DFT results

We ran PET-OMAD-S (machine-learned potential) on Ag2HgPbS2Te2 in Fmm2 and found that its bulk modulus B is 46 GPa.

We ran PET-OMAD-S (machine-learned potential) on MgZrZn₂ in #38 and found that its bulk modulus B is 75 GPa.

When ZrAgCu in #107 is calculated with PBEsol, the bulk modulus B is 135 GPa.

When Lu3GeSe2 in Immm is calculated with PET-OMAD-S (machine-learned potential), the bulk modulus B is 69 GPa.

When Sr2AgSb in R-3m is calculated with PBEsol, the bulk modulus B is 38 GPa.

When Zr₃TaSi₄Te₄ in #107 is calculated with rVV10, the bulk modulus B is 53 GPa.

We ran PBEsol on Ta₂CrCo in #225 and found that its bulk modulus B is 238 GPa.

When Ge₄SnTe₅ in #71 is calculated with PBEsol, the bulk modulus B is 53 GPa.

When BaScCuTe₃ in #63 is calculated with r2SCAN, the bulk modulus B is 42 GPa.

When FeRhCoSi in #216 is calculated with HSE06 (remark: doubtful: the cell is unstable against strain in DFT), the bulk modulus B is 212 GPa.

We ran SevenNet-l3i5 (machine-learned potential) on WGeSi in C2/m and found that its bulk modulus B is 199 GPa.

When YInF6 in Fm-3m is calculated with PBEsol, the bulk modulus B is 84 GPa.

When AlPTeSe₃ in #1 is calculated with PBEsol, the bulk modulus B is 21 GPa.

When VSnO₄ in #109 is calculated with PBEsol, the bulk modulus B is 213 GPa.

When Fe₄As₃PTe₄ in #1 is calculated with PBEsol, the bulk modulus B is 133 GPa.

When BaMg in Pm-3m is calculated with r2SCAN, the bulk modulus B is 17 GPa.

We ran PBEsol on Pd₆In₃HfGa₂ in #65 and found that its bulk modulus B is 146 GPa.

We ran HSE12s on PtZn₃ in #25 and found that its bulk modulus B is 128 GPa.

When VGeSb in #107 is calculated with PBEsol, the bulk modulus B is 120 GPa.

When Fr₂RbH₃ in #139 is calculated with PET-MAD-S 1.6 (machine-learned potential), the bulk modulus B is 13 GPa.

When AlNbO4 in I41md is calculated with MACE-MPA-0 (machine-learned potential), the bulk modulus B is 195 GPa.

When Mg₂SiTe₂Se₂ in #42 is calculated with PBEsol, the bulk modulus B is 26 GPa.

When RuCu₅ in #155 is calculated with PBEsol, the bulk modulus B is 190 GPa.

When CuSc₂ZrO in #123 is calculated with PBEsol, the bulk modulus B is 128 GPa.

When InGaAlBSb₄ in #6 is calculated with PET-OMat-S (machine-learned potential), the bulk modulus B is 50 GPa.

We ran PBEsol on BaGa₄Si₃ in #123 and found that its bulk modulus B is 67 GPa.

We ran PBEsol on Sc4S3O5 in Cm and found that its bulk modulus B is 42 GPa.

We ran MACE-MPA-0 (machine-learned potential) on La₃Ga₂ in #139 (remark: doubtful: it relaxed to a cell whose proportions differ from the given one's by over 8%) and found that its bulk modulus B is 43 GPa.

We ran PET-OMAD-S (machine-learned potential) on RuGe in #221 and found that its bulk modulus B is 218 GPa.

In experiments on BPO4 (I-4), the bulk modulus is 56 GPa (powder, high-pressure X-ray diffraction). When cristobalite-like BPO₄ (4 GPa) is calculated with r2SCAN, the bulk modulus B is 79 GPa.

We ran PBEsol on Ta8ZrNb in P-1 and found that its bulk modulus B is 186 GPa.

We ran PBEsol on HfSc₂Ru₃ in #123 and found that its bulk modulus B is 174 GPa.